First-principles data

When WTiO4 [Imm2] (+3.6% biaxial strain in the (001) plane, other dimensions held) is calculated with PBEsol, the average DOS within approximately ±0.2 eV of the Fermi level is 0.360 states/eV per atom and the average in-plane normal stress (+ tensile, − compressive) is 10.93 GPa.
In experiments on Fe3Si (Fm-3m), the ordered moment is 1.2 μB (for Fe). When D03 Fe3Si is calculated with PBEsol, the average DOS within approximately ±0.2 eV of the Fermi level is 0.794 states/eV per atom, the mean Fermi speed is 2.412 10⁵ m/s, the spin polarisation of the electronic states near the Fermi level is -4.91 % and the largest atomic spin magnetic moment is 2.524 Bohr magnetons.
When MnRu2Si [No. 225] (at the lattice parameters of MnCo2Si) is calculated with PBE, the average DOS within approximately ±0.2 eV of the Fermi level is 0.519 states/eV per atom, the mean Fermi speed is 3.514 10⁵ m/s, the spin polarisation of the electronic states near the Fermi level is 81.18 % and the largest atomic spin magnetic moment is 2.526 Bohr magnetons.
When InSb [No. 71] is calculated with LDA, the average DOS within approximately ±0.2 eV of the Fermi level is 0.390 states/eV per atom and the mean Fermi speed is 12.46 10⁵ m/s.
We ran PBE+D3(BJ) on GaB3N3P [No. 156] and found that its average DOS within approximately ±0.2 eV of the Fermi level is 0.173 states/eV per atom.
We ran PBE+D3(BJ) on PtSSe [No. 12] (remark: doubtful) and found that its average DOS within approximately ±0.2 eV of the Fermi level is 0.145 states/eV per atom.
We ran PBE on TaTiN2 [No. 44] (at the lattice parameters of TaVN2) and found that its average DOS within approximately ±0.2 eV of the Fermi level is 0.627 states/eV per atom and its mean Fermi speed is 2.685 10⁵ m/s.
We ran PBE on RuNiSnSi [Pmn21] (+2.4% biaxial strain in the (100) plane) and found that its average DOS within approximately ±0.2 eV of the Fermi level is 0.482 states/eV per atom and its average in-plane normal stress (+ tensile, − compressive) is 2.930 GPa.
We ran PBEsol on FeCo9 [No. 187] (+1.5% [1-100] uniaxial strain) and found that its average DOS within approximately ±0.2 eV of the Fermi level is 0.935 states/eV per atom, its spin polarisation of the electronic states near the Fermi level is -62.59 % and its largest atomic spin magnetic moment is 2.456 Bohr magnetons.
When AlAs [No. 225] (at the lattice parameters of SnAs) is calculated with PBE, the average DOS within approximately ±0.2 eV of the Fermi level is 0.662 states/eV per atom and the mean Fermi speed is 6.513 10⁵ m/s.
When TaCr4CN4 [No. 156] is calculated with PBE, the average DOS within approximately ±0.2 eV of the Fermi level is 0.591 states/eV per atom.
We ran LDA on TaCrN2 [No. 156] and found that its average DOS within approximately ±0.2 eV of the Fermi level is 0.549 states/eV per atom, its mean Fermi speed is 3.142 10⁵ m/s, its spin polarisation of the electronic states near the Fermi level is -8.32 % and its largest atomic spin magnetic moment is 1.167 Bohr magnetons.
We ran PBEsol on Al4SbN3 [No. 8] and found that its average DOS within approximately ±0.2 eV of the Fermi level is 0.246 states/eV per atom.
We ran PBEsol on CdSi2 [R-3m] and found that its average DOS within approximately ±0.2 eV of the Fermi level is 0.315 states/eV per atom.
When BaIrO3 [Pm-3m] is calculated with r2SCAN, the average DOS within approximately ±0.2 eV of the Fermi level is 0.806 states/eV per atom.
When Fe4Co3Pt [Im-3m] is calculated with r2SCAN+rVV10, the average DOS within approximately ±0.2 eV of the Fermi level is 0.760 states/eV per atom, the spin polarisation of the electronic states near the Fermi level is -62.33 % and the largest atomic spin magnetic moment is 3.143 Bohr magnetons.